Simulation summary

1. A15 V$_3$Al, +1.5% biaxial strain in the (001) plane: BEEF-vdW average volume per atom 14 A^3/atom
2. C$_2$N$_4$O$_4$S$_3$ in C2/c, no. 15: r²SCAN+D3(BJ) average volume per atom 15 A^3/atom [lab value: volume 15.61 Å³/atom (293 K, diffraction)]
3. Au$_5$Ge in C2/m, no. 12: PBEsol average volume per atom 17 A^3/atom
4. Ti$_4$O$_5$ in I4/m, no. 87, +1% biaxial strain in the (001) plane: r2SCAN average volume per atom 10 A^3/atom
5. Nb$_5$Cr in Cmmm, no. 65: PET-OMat-S (machine-learned potential) average volume per atom 17 A^3/atom
6. NbCu3 in Fm-3m: TM average volume per atom 13 A^3/atom
7. C$_5$H$_{14}$ClN$_3$ in P2$_1$/c, no. 14: vdW-DF3-opt2 average volume per atom 8 A^3/atom [lab value: volume 8.91 Å³/atom (120 K, diffraction)]
8. Zr$_5$S$_8$ in R$\bar{3}$m, no. 166: PBEsol average volume per atom 20 A^3/atom
9. Sc$_3$SbIn$_2$F$_{14}$ in Imm2, no. 44, at 10 GPa: r2SCAN average volume per atom 14 A^3/atom
10. Ba$_4$Sn$_2$Sb$_5$ in P2/m, no. 10: PBEsol average volume per atom 34 A^3/atom
11. Ga$_3$Al$_2$P$_4$As in R3m, no. 160: HSE06 average volume per atom 21 A^3/atom
12. CmSe2 in Fm-3m: r2SCAN average volume per atom 27 A^3/atom
13. Nb$_5$Ir$_4$Pd in P4/mmm, no. 123, -1% uniaxial strain along [001]: MACE-MPA-0 (machine-learned potential) average volume per atom 16 A^3/atom
14. C$_{18}$H$_{16}$N$_4$O$_2$ in P$\bar{1}$, no. 2, at 6 GPa: HSE06+D3(BJ) average volume per atom 7 A^3/atom [lab value: C18H16N4O2 (P-1) at ambient pressure: volume 9.43 Å³/atom (293 K, diffraction)]
15. BeHg$_3$Te$_4$ in P$\bar{4}$m2, no. 115: PBEsol average volume per atom 31 A^3/atom
16. SrCu2O3 in Cmmm, +1.5% uniaxial strain along [001]: MACE-MPA-0 (machine-learned potential) average volume per atom 14 A^3/atom
17. Sr$_4$CoNi$_3$Ga$_8$ in Cm, no. 8: HSE06 average volume per atom 20 A^3/atom
18. Ir$_2$NiAg$_3$ in C2/m, no. 12: r2SCAN average volume per atom 15 A^3/atom
19. Zr$_3$Bi$_2$Sb in Cmcm, no. 63: PET-OMAD-S (machine-learned potential) average volume per atom 24 A^3/atom
20. C$_{20}$H$_{17}$N$_3$O$_3$ in P1, no. 1, at 1.5 GPa: SCAN+rVV10 average volume per atom 9 A^3/atom [lab value: C20H17N3O3 (P1) at ambient pressure: volume 10.45 Å³/atom (293 K, diffraction)]
21. HfZrV$_6$Ge$_4$ in Amm2, no. 38, +1.2% biaxial strain in the (001) plane: MACE-MPA-0 (machine-learned potential) average volume per atom 16 A^3/atom
22. Al$_2$CF$_2$ in R$\bar{3}$m, no. 166: r²SCAN+D3(BJ) average volume per atom 10 A^3/atom
23. Ga7AlP4Sb4 in R3m: SevenNet-l3i5 (machine-learned potential) average volume per atom 25 A^3/atom
24. Pb$_2$Cd$_2$SnS$_5$ in I4mm, no. 107, +1% biaxial strain in the (110) plane: PET-OMAD-S (machine-learned potential) average volume per atom 23 A^3/atom